First-principles data

r²SCAN run on TaRu2Pt in P4/mmm, (111) surface finished: surface energy = 2.6 J/m2
a hybrid's calculation of manganese's light (HSE06 ΔSCF on r²SCAN+U's structure, scaled to measurement) run on MgNa2GeO4 in Pc, #7 finished: energy of Mn²⁺'s emission = 2.352 eV
r²SCAN+rVV10 run on Zn2MgSe3 in Cc, #9, neutral Vac_Zn finished: change of the net moment by a vacancy = 1.84 μB
r²SCAN+rVV10 run on In15PdAg16Te24Se8 in P1, #1 finished: density = 5.95 g/cm³, energy above competing phases = 33 meV/atom, cohesive energy = 3.09 eV/atom, states at Fermi level = 0.00 per eV per atom